C12H16O4 (P-1): theory against experiment

### Volume
| source | value | notes |
|---|---|---|
| r2SCAN+rVV10 | 8.38 Å³/atom | calculated |
| lab | 8.88 Å³/atom | diffraction |
| lab | 9.15 Å³/atom | 301 K, diffraction |